DFT results

Q: What does DFT (r2SCAN) give for Ba2Sr2NiCu4Ga in P21/m?
A: The mean atomic volume is 27.4 Å³ per atom.

Task: estimate the r2SCAN+U result for CuF3 in Fd-3m.
Answer: calculated density 3.26 g/cm³ and energy above the convex hull of competing phases 24 meV/atom

Task: estimate the DFT (r2SCAN) result for MoGaAl in Amm2.
Answer: heat of formation -0.27 eV per atom

Task: estimate the hybrid DFT (HSE06) result for Pr2Si2S7 in P21/c (remark: 4f levels left out).
Answer: calculated energy gap 3.33 eV

Q: What does DFT (r2SCAN) give for cubic Sb2O3?
A: The heat of formation is -1.41 eV per atom.
When it is measured, the formation enthalpy is -1423.2 kJ/mol for Sb4O6 (cubic, 298 K).

Q: What does DFT (r2SCAN) give for PdW2N3 in P-6m2?
A: The mean atomic volume is 11.1 Å³ per atom.

Q: What does hybrid DFT (HSE06) give for GaN in R-3?
A: The calculated lowest direct bandgap is 3.08 eV, the calculated energy gap including spin-orbit interaction is 3.06 eV, the calculated density is 5.37 g/cm³ and the energy above the convex hull of competing phases is 205 meV/atom.
Measurements on GaN (P63mc) find a density of 6.095 g/cm³. Measurements on GaN (wurtzite, P63mc) find a band gap of 3.44 eV (300 K) and a band gap of 3.42 eV.

Q: What does DFT (r2SCAN) give for Ni2InSnO6 in R3?
A: The net spin moment is 0.00 μB/atom.

Q: What does DFT (r2SCAN) give for RhPt2As4P2 in Pbca?
A: The net spin moment is 0.00 μB/atom.

Q: What does r2SCAN+rVV10 give for VOF3 in Cmc21?
A: The calculated density is 3.43 g/cm³ and the cohesive energy is 4.97 eV per atom.
In the lab, VOF3 (phase not stated) shows a density of 2.46 g/cm³ (292 K).

Task: estimate the DFT (r2SCAN) result for Hf2Nb5Ga3Al20 in Cmmm.
Answer: calculated density 5.41 g/cm³, energy above the convex hull of competing phases 35 meV/atom, cohesive energy 4.58 eV per atom and total DOS at the Fermi energy 0.17 per eV per atom

Task: estimate the vdW-DF-cx result for Rb2KRh2I9 in P-3m1.
Answer: mean atomic volume 37.2 Å³ per atom

Task: estimate the r2SCAN+D4 result for the (101) surface of BiCdO2I in P4mm.
Answer: specific surface energy 0.51 J/m²

Task: estimate the DFT (r2SCAN) result for Ag2Ge5O8 in P21/c.
Answer: mean atomic volume 12.3 Å³ per atom

Task: estimate the hybrid DFT (HSE06) result for LaNbO4 in I41/a.
Answer: calculated lowest direct bandgap 5.93 eV, calculated energy gap including spin-orbit interaction 5.88 eV, calculated density 5.80 g/cm³ and energy above the convex hull of competing phases -84 meV/atom
Measurements on LaNbO4 (C2/c) find an optical gap of 4.35 eV (from a fit that allows for excitons, at an unstated temperature, by diffuse reflectance, on a powder). Measurements on LaNbO4 (monoclinic, C2/c) find a density of 5.906 g/cm³ (powder, X-ray density, XRD unit cell).

Q: What does DFT (r2SCAN) give for BaPbIn2Ge8N14 in P3?
A: The heat of formation is -0.20 eV per atom.

Task: estimate the DFT (PBEsol) result for Ti13Rh4Pt15N6 in Pm-3m.
Answer: shear modulus 117 GPa and E-modulus 306 GPa

Q: What does hybrid DFT (HSE06) give for CaHfO3 in R3c?
A: The calculated energy gap is 6.40 eV.

Task: estimate the DFT (r2SCAN) result for HfTaMoPb in C2/m.
Answer: net spin moment 0.00 μB/atom

Task: estimate the DFT (r2SCAN) result for the (210) facet of SmPtAl in Pnma.
Answer: workfunction 3.53 eV

Q: What does r2SCAN+rVV10 give for BiSbClF7 in P-1?
A: The electron self-trapping energy is 1.45 eV, the depth of the electron polaron state below the conduction band minimum is 3.39 eV and the E_ST (electron localised on a metal or metalloid) is 1.45 eV.

Q: What does r2SCAN+U give for Ba4La4Cu4Ti4O23 in P4/mmm?
A: The net spin moment is 0.00 μB/atom.

Q: What does r2SCAN+rVV10 give for CuScTe2 in P3m1?
A: The net spin moment is 0.00 μB/atom.

Q: What does DFT (r2SCAN) give for Ag7Hg(AsO4)(SO4)Te2 in P21?
A: The shear modulus is 18 GPa and the E-modulus is 48 GPa.